DFT results

MoSiC₂ (space group No. 160) by DFT-r2SCAN -> density of states within about 0.2 eV of the Fermi level 0.352 states/eV per atom, mean Fermi velocity 3.154 10⁵ m/s, Drude plasma energy (mean over directions) 2.990 eV, Drude plasma energy (in the basal plane) 3.377 eV, Drude plasma energy (along c) 2.001 eV, resistivity times mean free path, ρλ (mean over directions) 20.35 10⁻¹⁶ Ω m²
aluminum by DFT-PBE -> volume 16 Å³ per atom [measured: volume 16.41 Å³/atom (diffraction)]